r2SCAN meta-GGA predicts that Ag3 Cu4 Sn3 [P3m1] (-3% biaxial strain parallel to (0001)) has a volume of 18.3 Å³ per atom.
In experiments on C1 O2 (Pa-3), the volume is 14.82 Å³/atom (150 K, diffraction). HSE06+D3 predicts that C1 O2 [R3̄c] has a volume of 15.2 Å³ per atom.
r2SCAN meta-GGA gives Ni3 O4 Zn1 [Pm3̄n] a volume of 9.3 Å³ per atom.
DFT (PBEsol) gives Au2 Ba2 Lu1 Te6 Y1 [C2/m] a volume of 30.3 Å³ per atom.
r2SCAN meta-GGA predicts that ordered PbS₀.₄Se₀.₂Te₀.₄ [I4mm] has a volume of 31.3 Å³ per atom.
PET-MAD-S 1.6 (machine-learned potential) predicts that Ba1 Bi1 [P6̄m2] (remark: doubtful) has a volume of 45.0 Å³ per atom.
r2SCAN meta-GGA gives ordered Na₀.₅Li₀.₅BaNb₂O₆ [I4/mmm] (at p = 6 GPa) a volume of 12.5 Å³ per atom.
r2SCAN meta-GGA predicts that Ag2 Mo1 [Immm] has a volume of 16.6 Å³ per atom.
PET-OMAD-S (machine-learned potential) predicts that Bi2 O2 Te1 [I4/mmm] (+2.4% biaxial strain parallel to (100)) has a volume of 20.3 Å³ per atom.
EAM (force field) predicts that Co8 Fe1 [I4/mmm] (ε_[100] = -2%, uniaxial) has a volume of 11.1 Å³ per atom.
HSE06 hybrid DFT predicts that Au1 La2 Li1 O2 Te2 [P4̄m2] has a volume of 21.6 Å³ per atom.
HSE06 hybrid DFT predicts that W5Al2C3 [R-3m] has a volume of 12.6 Å³ per atom.